DFT results

Q: What does HSE06 give for monoclinic ordered PbS0.25Te0.75 in C2/m, no. 12 (+1.5% uniaxial strain along [010], other dimensions held)?
A: The calculated smallest direct gap is 1.160 eV.

Task: estimate the vdW-DF3-opt1 result for LiAgAl2Te4 in I-4.
Answer: calculated smallest direct gap 1.769 eV

Task: estimate the r2SCAN-L result for CdZn3Se3Te in Pmm2.
Answer: calculated smallest direct gap 1.091 eV

Task: estimate the RS-DDH result for Na2LiTlI4 in Cmmm (-1% biaxial strain in the (010) plane).
Answer: calculated smallest direct gap 4.707 eV

Task: estimate the HSE06 result for monoclinic ScY2AlO6 in C2/m, no. 12 (on the lattice of ScIn2AlO6).
Answer: calculated smallest direct gap 5.877 eV

Q: What does HSE06 give for GeI2 in P3m1?
A: The calculated smallest direct gap is 2.618 eV.
Experimentally, GeI2 (P-3m1) has a band gap of 2.59 eV (optical measurement).

Task: estimate the HSE06 result for SrLu2S2H4 in I4/mmm (+1% uniaxial strain along [100], other dimensions held).
Answer: calculated smallest direct gap 2.750 eV, energy relative to the unstrained cell 0.727 meV/atom and uniaxial stress, positive in tension 1.577 GPa

Task: estimate the HSE06 result for orthorhombic NaAgTe in Cmme, no. 67.
Answer: calculated smallest direct gap 3.030 eV and hole mass (harmonic mean over directions) 0.776 m_e

Q: What does r2SCAN give for trigonal Sr3S2Se in P-3m1, no. 164 (on the lattice of Ba3S2Se)?
A: The calculated smallest direct gap is 3.104 eV.

Task: estimate the GW (G0W0@r2SCAN) result for hexagonal diamond elemental silicon in P6_3/mmc, no. 194 (+3% biaxial strain in the (10-10) plane, other dimensions held).
Answer: calculated smallest direct gap 1.626 eV
In experiments on unstrained Si (Fd-3m), the smallest direct gap is 3.48 eV.

Task: estimate the DD-RSH-CAM result for trigonal CdSnSeO6 in P312, no. 149.
Answer: calculated smallest direct gap 4.750 eV

Task: estimate the HISS result for SrZrO3 in Pnma (+1% biaxial strain in the (001) plane).
Answer: calculated smallest direct gap 6.142 eV

Q: What does mBJ give for tetragonal beryllium dicarbide in P4_2/mnm, no. 136?
A: The calculated smallest direct gap is 2.331 eV.

Task: estimate the HSE06 result for cubic Rb2SrOsO6 in Fm-3m, no. 225.
Answer: calculated smallest direct gap 2.136 eV

Task: estimate the r2SCAN+D4 result for orthorhombic BaAl2Se4 in Cccm, no. 66.
Answer: calculated smallest direct gap 3.664 eV

Q: What does HSE06 give for rhombohedral BeHg6Te7 in R3m, no. 160?
A: The calculated smallest direct gap is 0.184 eV.